At the PBEsol+DMFT at 600 K, paramagnetic level, CoSrGe₂O₆ [P3̄1m, trigonal] (double counting: following, kelvin: 600) shows a DMFT band gap in the paramagnetic phase of 3.8 eV, a largest long-lived local moment along one axis in paramagnetic DMFT of 2.9 μB and a maximum DMFT instantaneous local moment √⟨m_z²⟩ of 2.88 μB. At the PBEsol+DMFT at 600 K, paramagnetic level, FeMnNa₄O₆ [C2, monoclinic] (double counting: following, kelvin: 600) shows a DMFT band gap in the paramagnetic phase of 0.9 eV, a largest long-lived local moment along one axis in paramagnetic DMFT of 3.9 μB and a maximum DMFT instantaneous local moment √⟨m_z²⟩ of 4.03 μB. According to PBEsol+DMFT at 600 K, paramagnetic, cubic MnSrO₃ (double counting: following, kelvin: 600) has a DMFT band gap in the paramagnetic phase of 1.4 eV, a largest long-lived local moment along one axis in paramagnetic DMFT of 2.9 μB and a maximum DMFT instantaneous local moment √⟨m_z²⟩ of 3.12 μB. As measured, MnSrO3 (4H hexagonal perovskite, P63/mmc) has a band gap of 2.5 eV (film, UV-Vis transmission). At the PBEsol+DMFT at 600 K, paramagnetic level, Ir₂CoS₄ [Fd3̄m, cubic] (double counting: following, kelvin: 600) shows a DMFT band gap in the paramagnetic phase of 1.0 eV, a largest long-lived local moment along one axis in paramagnetic DMFT of 2.8 μB and a maximum DMFT instantaneous local moment √⟨m_z²⟩ of 2.83 μB.